Computed values

At the PBE+D3(BJ) level, 1T-SnS₂ (+2% (0001) biaxial strain) shows a m_h* (harmonic average over directions) of 0.415 m_e, a modulus of rigidity (Hill average) of 22.14 GPa, a Young's modulus (Voigt–Reuss–Hill average) of 54.13 GPa, a C11 of 111.2 GPa and a C12 of 28.16 GPa.
According to DFT-PBEsol, fcc VH₂ (-1% (001) biaxial strain) has a cell volume per atom of 5.9 Å³ per atom. In experiments on unstrained VH2 (Fm-3m), the volume is 6.49 Å³/atom (diffraction).
According to vdW-DF-cx, rock-salt TiN (Fm-3m) (at 10 GPa) has a density of states within about 0.2 eV of the Fermi energy of 0.391 states/eV per atom and an average band velocity magnitude at E_F of 7.501 10⁵ m/s.
According to DFT (LDA), YPb₃S₄ (Pm3̄m, no. 221) has an enthalpy of formation of -0.93 eV per atom.
At the DFT-r2SCAN level, cubic perovskite CsCaF3 (Pm-3m) shows a cell volume per atom of 18.5 Å³ per atom.
According to PET-OMAD-S (machine-learned potential), PbNb2O6 (P-31m) has a cell volume per atom of 14.3 Å³ per atom. Measurements on PbNb2O6 (R3m) find a volume of 13.62 Å³/atom (diffraction).
At the DFT-PBEsol level, CaPd₂As₂ (I4/mmm, no. 139) (at the lattice parameters of CaFe₂As₂) shows a theoretical E_g of 0.00 eV. Measurements on unstrained CaPd2As2 (ThCr2Si2 type, collapsed tetragonal, I4/mmm) find a band gap of 0 eV (a metal, no gap).
According to PET-OMAD-S (machine-learned potential), LuN (Fm-3m) has a bulk modulus B_0 of 154 GPa.
At the DFT-r2SCAN level, PdIn (Pm-3m) shows a room-temperature resistivity of 10.5 μΩ-cm.
According to DFT-PBEsol, hexagonal WC (P6̄m2, no. 187) has a room-temperature resistivity of 11.1 μΩ-cm. Measurements on WC (P-6m2) find a resistivity of 20 μΩ cm (hexagonal, 293 K).
According to DFT-PBEsol, rocksalt LaSe (Fm3̄m, no. 225) has an a-axis lattice constant of 6.019 Å, a ρ of 6.636 g/cc, an average nearest-neighbor distance of 3.010 Å, a d_min(Se–first shell) of 3.010 Å and a first-shell Se bond distance (max.) of 3.010 Å. Measurements on it find a = 6.048 Å (diffraction).
According to DFT-r2SCAN, TaVN₂ (P6̄m2, no. 187) has a bulk modulus B_0 of 342 GPa.